Computed values

orthorhombic Lu1 Nd1 O2 Se1 (Pnnm, no. 58), (011) surface plane by DFT-r2SCAN (remark: 4f levels left out) -> ionisation energy 5.23 eV
rhombohedral As1 Np1 (R-3m, no. 166) by DFT-r2SCAN -> mass per unit volume 9.82 g/cm^3, energy above the convex hull of competing phases -281 meV/atom, cohesive energy (E_coh) 5.09 eV/atom, DOS at the Fermi level 0.13 per eV per atom
hexagonal Al1 Pd1 Tb1 (P-62m, no. 189), (11-21) surface plane by RPBE -> adsorption energy of atomic nitrogen at the GGA-RPBE level -1.25 eV
trigonal O3 Sb1 Tl1 (P-31c, no. 163) by DFT-HSE06 -> calculated band gap E_g 3.24 eV
tetragonal O2 Sc1 Te1 Y1 (I4mm, no. 107) by DFT-HSE06 -> calculated band gap E_g 1.08 eV
tetragonal Te4 Zr5 (I4/m, no. 87) by DFT-r2SCAN -> mass per unit volume 7.01 g/cm^3, energy above the convex hull of competing phases -21 meV/atom, cohesive energy (E_coh) 5.13 eV/atom, DOS at the Fermi level 0.62 per eV per atom
magnesium-doped CuScO2 with a dopant concentration of 10^20.2 cm⁻³, annealed at 775 °C after growth at 1100 °C, an anion share of 0.53, a copper share of 1 and a hydrogen partial pressure of 10^−2 bar by HSE06 with PBEsol spin-orbit and vibrational shifts (remark: hydrogen from H2 or its compound with the anion, whichever gives it the lower chemical potential) -> acceptor energy level 0.256 eV
cubic Be1 Co1 (Pm-3m, no. 221) by DFT-PBE -> volume per atom 8.7 Å³/atom; vs experiment: volume 8.85 Å³/atom (diffraction)
orthorhombic In1 Ni2 Tb5 (P212121, no. 19) by DFT-r2SCAN -> mass per unit volume 8.63 g/cm^3, energy above the convex hull of competing phases 74 meV/atom, DOS at the Fermi level 0.77 per eV per atom
Li2MgGeO4 (Pnma) by DFT-r2SCAN -> magnetic moment per atom 0.00 Bohr magnetons per atom
tetragonal Cs1 Sn2 Te2 Zr2 (I4/mmm, no. 139), (001) surface plane by DFT-r2SCAN -> electron work function 1.79 eV
cubic F1 Hf1 N1 (P213, no. 198) by DFT-r2SCAN -> mass per unit volume 9.50 g/cm^3, cohesive energy (E_coh) 6.61 eV/atom